Calculations on SnCuPdAu [I-4m2] with r2SCAN+SOC yield a DOS within ~0.2 eV of EF of 0.353 states/eV per atom and a Fermi velocity averaged over the Fermi surface of 9.795 10⁵ m/s.
Calculations on monoclinic calcium dicarbide-III with HSE06 (remark: without LO-TO splitting) yield a top zone-centre optical mode of 1966 cm^-1. As measured, CaC2 (I4/mmm) has a highest zone-centre phonon of 1860 cm⁻¹ (powder).
Calculations on Ca6Te2S3Se [C2] with PBE0-1/3 yield a theoretical Eg^dir of 4.442 eV.
Calculations on Ba2SnPbO6 [C2/m] (+2% uniaxial strain along [100]) with HSE06 yield a theoretical Eg^dir of 1.277 eV, an E_strain of 3.601 meV per atom and a uniaxial stress σ (positive in tension) of 3.873 GPa.
With PET-OMat-S (machine-learned potential), we obtain for Cr2SiMoC4 [P3m1] a formation enthalpy of 0.31 eV atom⁻¹.
With MACE-MPA-0 (machine-learned potential), we obtain for CsRbSn2O3 [C2] a cell volume per atom of 27.1 Å³/atom.
Calculations on Hf4Nb4ZnIn [Cmmm] with PBEsol yield a DOS within ~0.4 eV of EF of 0.909 states/eV per atom, a Hill-averaged shear modulus GH of 48.36 GPa, a Young's modulus (Voigt–Reuss–Hill average) of 129.3 GPa, a highest Γ-point phonon frequency of the simulation cell of 219.2 cm^-1, a ΔH_mix relative to Hf2Nb2In (I4/mmm) and Hf2Nb2Zn (I4/mmm) of 10.73 meV per atom and a Poisson's ratio (Voigt–Reuss–Hill average) of 0.338.
With PBEsol+DMFT, we obtain for CrB-type nickel monoboride (+4.5% [010]/[100] shear strain) a long-time d-shell moment in the paramagnet (maximum over sites) of 0.032 μ_B, a largest instantaneous d-shell magnetic moment of 1.054 μ_B and an effective mass enhancement of 1.167.
Calculations on In4AsSb3 [Pmm2] (-1% equibiaxial strain in (001)) with r2SCAN yield a frequency of the lowest Γ-point optical mode (negative values denote imaginary frequencies) of 38.87 cm^-1.
Calculations on PtNiH6 [R-3] with HSE06 (remark: without LO-TO splitting) yield a top zone-centre optical mode of 2124 cm^-1.
With r2SCAN, we obtain for Cd2SnSiP4 [I-42m] a ρ_calc of 4.424 g/cm3, an average nearest-neighbour interatomic distance of 2.375 angstrom, a lattice constant a of 5.593 angstrom, a c lattice constant of 11.89 angstrom and a mean bond length between the P site and its 4 nearest neighbours of 2.479 angstrom.
Calculations on Sn2VTiO8 [Immm] with r2SCAN (remark: doubtful) yield a CBM effective mass of 4.31 m_e.